{"formula": "D03-ordered Fe3Al", "case": "P = 2.5 GPa", "xc": "r²SCAN", "remark": "doubtful: the average over energy may be far from the value at the Fermi level itself, and can even change the other way", "electronic density of states near the Fermi level (within about 0.2 eV) [states/eV per atom]": 0.947, "spin polarization near EF [%]": -63.82}
{"formula": "Ga4AlPAs4", "sg": "Cm", "xc": "PET-OMat-S+D3(BJ) (machine-learned potential)", "lowest optical-branch frequency at the BZ center (negative for an imaginary mode) [1/cm]": 62.60}
{"formula": "YScIn2N4", "sg": "Fmmm", "case": "uniaxially strained by +3% along [010], zero transverse strain", "xc": "vdW-DF", "directionally averaged hole effective mass (harmonic mean) [m_e]": 0.515, "E_strained − E_unstrained [meV/atom]": 7.753, "applied uniaxial stress (σ > 0 for tension) [GPa]": 5.733}
{"formula": "berlinite (AlPO4)", "sg": "P3_121", "case": "+1.5% axial strain in the [11-20] direction", "xc": "PBE0@PBE", "theoretical minimum direct band gap [eV]": 8.443}
{"formula": "TaNbRu6", "sg": "P4/mmm", "xc": "PW91", "electronic density of states near the Fermi level (within about 0.2 eV) [states/eV per atom]": 1.163}
{"formula": "Co2Ag", "sg": "P-3m1", "case": "cell parameters taken from Co2Pd", "xc": "LDA (VWN)", "magnetic moment per atom [Bohr magnetons per atom]": 1.08}
{"formula": "AuBr", "sg": "P42/ncm", "case": "+2.4% biaxial strain in the (001) plane, other dimensions held", "xc": "PBE+D3(BJ)", "remark": "without LO-TO splitting", "highest-frequency Γ mode without LO–TO splitting [1/cm]": 238}
{"formula": "In5AlN6", "sg": "P3m1", "xc": "GFN1-xTB (tight binding)", "cell volume per atom [Å3/atom]": 16.6}
{"formula": "vacancy-ordered double perovskite Cs2PtI6", "case": "under biaxial strain of -2.4% in the (001) plane", "measured": "unstrained Cs2PtI6 (Fm-3m): volume 38.59 Å³/atom (diffraction)", "xc": "SevenNet-l3i5+D3(BJ) (machine-learned potential)", "cell volume per atom [Å3/atom]": 39.9}
{"formula": "Cu3Ni", "sg": "I4/mmm", "case": "-2% axial strain in the [100] direction", "xc": "PET-MAD-S 1.6 (machine-learned potential)", "E_strained − E_unstrained [meV/atom]": 1.192, "applied uniaxial stress (σ > 0 for tension) [GPa]": -1.666}
{"formula": "CsTe2O6", "sg": "Fd-3m", "xc": "GGA-PBE", "remark": "without LO-TO splitting", "highest-frequency Γ mode without LO–TO splitting [1/cm]": 527}
{"formula": "Ti3ScN", "sg": "Pm-3m", "case": "at 1.5 GPa", "xc": "GGA-PBE", "electronic density of states near the Fermi level (within about 0.2 eV) [states/eV per atom]": 1.124}